When CdLaSi in #194 is calculated with DFT-HSE06, the bulk modulus is 71 GPa.
When Ti3SnO8 in Immm is calculated with DFT-r2SCAN, the formation energy from the elements is -2.9 eV per atom.
We ran DFT-PBEsol on Cd3ZnTe2S2 in Pmm2 and found that its electron band mass is 0.07 mₑ.
We ran HSE12s on Zn2Pd2Ca in #139 and found that its electronic density of states near the Fermi level (within about 0.2 eV) is 0.303 states/eV per atom.
We ran DFT (LDA) on RhAl in P42/mmc and found that its mean atomic volume is 14 Å^3/atom.
When Zn2LiNaCs2O4 in #8 is calculated with MACE-MPA-0 (machine-learned potential), the formation energy from the elements is -1.5 eV per atom.
We ran CAM-B3LYP+SOC on Ti2In2O7 in #12 (remark: without LO-TO splitting) and found that its top zone-centre optical mode is 905 1/cm.
When LaSbAs2O8 in #82 is calculated with mBJ, the electron band mass is 0.87 mₑ.
When A15 Nb3Si is calculated with optB86b-vdW, the electronic density of states near the Fermi level (within about 0.2 eV) is 1.360 states/eV per atom.
We ran MACE-MPA-0 (machine-learned potential) on GaAlLa2 in #6 and found that its mean atomic volume is 29 Å^3/atom.
When rock salt ScSe (-0.75% (110) biaxial strain) is calculated with DFT-HSE06 (remark: without LO-TO splitting), the top zone-centre optical mode is 259 1/cm.
When SrTiIrGa in F-43m is calculated with DFT-PBEsol, the mean atomic volume is 18 Å^3/atom.
When GaV2C in #166 is calculated with HSE12s (remark: doubtful: it includes the strain energy of another functional's geometry), the relative total energy (R3m phase taken as zero) is 76.74 meV per atom.
We ran PET-OMat-S (machine-learned potential) on Hg4AsP7 in P1 and found that its bulk modulus is 51 GPa.
We ran DFT-r2SCAN on CuAgSr2 in #160 and found that its phonon-limited in-plane resistivity ρab at 300 K is 11.06 uOhm cm, its c-axis electron-phonon resistivity at 300 K is 12.97 uOhm cm, its λ is 0.177 and its electronic mean free path at T = 300 K is 17.59 nm.
When NbZr5N6 in #187 is calculated with SevenNet-l3i5 (machine-learned potential), the bulk modulus is 248 GPa.
We ran DFT-r2SCAN on MgCu2Se2 in P-3m1 and found that its mean atomic volume is 18 Å^3/atom.
We ran DFT-PBEsol on Hg3Be2Se5 in R3m and found that its formation energy from the elements is -0.3 eV per atom.
When In4PAsSb2 in #115 is calculated with DFT-PBEsol, the lowest zone-center optical phonon frequency (negative if imaginary) is 36.21 1/cm.
We ran DFT-r2SCAN on PdRb2F2Br2 in #25 (same cell size and shape as Rb2PdF2Cl2) and found that its total (electronic + ionic) dielectric constant is 5.
We ran DFT-HSE06 on Pt2SnTiS7Te in #8 (remark: doubtful: it includes the strain energy of another functional's geometry) and found that its mixing energy relative to Sn2Pt2S7Te and Ti2Pt2S7Te in the Cm structure is 16.43 meV per atom.
We ran GAM on CuAuSn in R-3m and found that its mean atomic volume is 21 Å^3/atom.
We ran DFT-r2SCAN on GaZn2Ag4Mg in #123 and found that its electronic density of states near the Fermi level (within about 0.2 eV) is 0.233 states/eV per atom.
We ran DFT (LDA) on Re3MoSe2Te6 in P3m1 and found that its electronic density of states near the Fermi level (within about 0.4 eV) is 0.699 states/eV per atom and its largest on-site spin moment is 0.002 μB.
In the lab, unstrained AlPO4 (P3121) shows a volume of 12.89 Å³/atom (diffraction). We ran DFT-r2SCAN on cristobalite-type AlPO4 in #82 (uniaxial [100] strain of +1.5%) and found that its mean atomic volume is 16 Å^3/atom.
When InAl3N4 in R3m (+2.4% biaxial strain in the (0001) plane) is calculated with DD-r2SCANH, the calculated minimum vertical band gap is 3.068 eV.
We ran WC on SnNiTe2 in #166 (remark: doubtful: it includes the strain energy of another functional's geometry) and found that its formation energy from the elements is -0.1 eV per atom.
We ran optB86b-vdW on NbCa5O6 in #12 (uniaxial [100] strain of +2.4%) and found that its electronic density of states near the Fermi level (within about 0.4 eV) is 0.488 states/eV per atom.
We ran optB86b-vdW on Sc2HfGa in P4/mmm and found that its formation energy from the elements is -0.3 eV per atom.
When PbGe3Se2Te2 in #8 is calculated with DFT-PBEsol, the lowest zone-center optical phonon frequency (negative if imaginary) is 46.84 1/cm.
When Ba2Cu2STeSe in Cm (+2% biaxial strain in the (001) plane, other dimensions held) is calculated with DFT-HSE06, the calculated minimum vertical band gap is 1.927 eV, the strain energy is 6.389 meV per atom and the ⟨σ∥⟩ (tension positive) is 1.848 GPa.
When CsSnFBr2 in P21/m is calculated with HSE03+SOC, the calculated minimum vertical band gap is 3.433 eV.